DFT results

We ran PBEsol on CsCl-type CsBr (on the lattice of CsCl) and found that its computed band gap is 4.51 eV. Experiment gives unstrained CsBr (CsCl type, Pm-3m) a band gap of 7.3 eV (mostly low-temperature values).
We ran PBE on Sr2TiMnO6 (space group P4/mmm) (at 4 GPa) (remark: not the ground state) and found that its volume per atom is 11.5 Å³ per atom.
When ordered Zn0.5Cd0.5Te (space group P-4m2) is calculated with PBE0, the computed band gap is 2.62 eV.
We ran r2SCANh on stannite CuZn2GaS4 (-0.75% uniaxial strain along [001]) and found that its computed band gap is 2.55 eV.
We ran EAM (force field) on B2 AlNi (+3% biaxial strain in the (111) plane) and found that its volume per atom is 11.9 Å³ per atom. Experiment gives unstrained AlNi (Pm-3m) a volume of 11.96 Å³/atom (diffraction).
When MnBi (space group P6_3/mmc) (-1.5% biaxial strain in the (11-20) plane) is calculated with LDA, the average Fermi velocity is 3.052 10⁵ m/s, the electron spin polarization in an energy window around EF is -33.04 %, the max. atomic spin moment ms is 2.848 μ_B, the energy relative to the unstrained structure is 3.384 meV atom⁻¹ and the half-trace of the in-plane stress tensor (compression negative) is -1.433 GPa. Experiment gives MnBi (P63/mmc) an ordered moment of 3.9 μB (for Mn, at 5 K, by neutron diffraction, on a single crystal).
When MgSnZn2O4 (space group P-42m) (at 12 GPa) is calculated with WC (remark: doubtful), the direction-averaged hole mass mh (harmonic mean) is 1.543 m_e.
When ordered Rb0.5Li0.5Au (space group P4/mmm) is calculated with BLYP, the lowest optical-branch frequency at the BZ center (negative for an imaginary mode) is 41.57 1/cm.
When CuScTe2 (space group R-3m) is calculated with optB88-vdW (remark: doubtful: it includes the strain energy of another functional's geometry), the E_form is -0.66 eV atom⁻¹.
When Fe2PtNi5 (space group P4/mmm) (+1% uniaxial strain along [001]) is calculated with PBE, the net magnetization is 1.19 μB per atom.
When CoNiAl3 (space group R3m) (-1% biaxial strain in the (0001) plane) is calculated with PBEsol, the ε⊥ (normal to the (0001) plane) is 1.117 %.
When wurtzite InN is calculated with HSEsol, the computed band gap is 0.52 eV. In experiments on it, the band gap is 0.7 eV (approximate).
When ZrPtGe2Si2 (space group C2) is calculated with PBE, the electronic density of states near the Fermi level (within about 0.2 eV) is 0.505 states/eV per atom.
We ran PBEsol on BaSrZr2O6 (space group Amm2) (+3.38% shear strain between [100] and [010]) and found that its conduction-band effective mass is 0.50 m_e.
We ran MACE-MPA-0 (machine-learned potential) on TiNi2Au (space group Fm-3m) and found that its E_form is -0.29 eV atom⁻¹.
When AgLiNb2O6 (space group R3) is calculated with MACE-MPA-0+D3(BJ) (machine-learned potential), the E_form is -2.29 eV atom⁻¹.